Relaxed structures from a DFT study of interstitial Mn in AlN (P63mc)

They can include metastable forms and reference structures, such as a clean host or a free molecule. Learned potentials proposed many of the starting structures, and made any amorphous part.

A periodic cell (Al32MnN32, charge +1, net moment 4 μB), relaxed in DD-RSH-CAM with forces of up to 0.14 eV/Å left:
65
Lattice="7.7677 2.6908 -4.9791 -1.5535 8.0724 -4.9791 7.7677 2.6908 4.9791" pbc="T T T"
Mn 6.227 10.752 -8.972
N 4.619 9.825 -8.013
N 7.794 9.846 -8.002
Al 6.202 8.877 -7.353
Al 3.089 8.951 -7.419
N 7.77 6.384 -5.59
N 10.791 11.609 -5.588
N 4.687 6.275 -5.542
N 3.103 8.962 -5.524
N 6.203 8.979 -5.499
N 9.32 8.972 -5.534
Al 7.784 4.673 -5.056
Al 12.285 12.45 -5.059
Al 3.144 7.166 -4.953
Al 9.34 7.199 -4.952
Al 10.866 9.841 -4.952
Al 4.667 4.483 -4.946
Al 6.205 7.195 -4.927
Al 4.646 9.877 -4.935
Al 7.771 9.87 -4.937
N 1.566 4.489 -3.064
N 4.648 4.493 -3.051
N 10.886 4.498 -3.06
N 3.11 7.166 -3.064
N 9.329 7.172 -3.06
N 10.884 9.864 -3.059
N 13.977 9.852 -3.059
N 7.778 4.55 -3.039
N 6.217 7.175 -3.044
N 12.43 7.177 -3.046
N 4.655 9.868 -3.032
N 7.778 9.864 -3.032
Al 0.009 3.61 -2.507
Al 3.107 3.587 -2.458
Al 4.661 6.281 -2.458
Al 10.886 6.283 -2.463
Al 3.093 8.954 -2.505
Al 6.214 8.965 -2.474
Al 9.35 8.955 -2.5
Al 12.432 8.959 -2.462
Al 6.163 3.622 -2.421
Al 9.388 3.645 -2.39
Al 1.576 6.267 -2.449
Al 7.776 6.307 -2.439
N 1.553 0.914 -0.569
N 3.109 3.592 -0.561
N 4.66 6.278 -0.562
N 10.894 6.26 -0.564
N 9.403 8.924 -0.605
N 6.205 8.959 -0.576
N 6.209 3.594 -0.543
N 9.308 3.596 -0.528
N 7.775 6.289 -0.544
N 13.999 6.276 -0.548
Al 7.902 9.782 -0.094
Al 3.106 1.802 0.027
Al 4.654 4.491 0.038
Al 7.756 4.495 0.044
Al 10.856 4.484 0.048
Al 6.209 7.174 0.025
Al 9.352 7.15 0.026
N 7.767 4.492 1.946
N 10.879 4.484 1.935
Al 6.213 3.592 2.52
Al 9.325 3.593 2.51
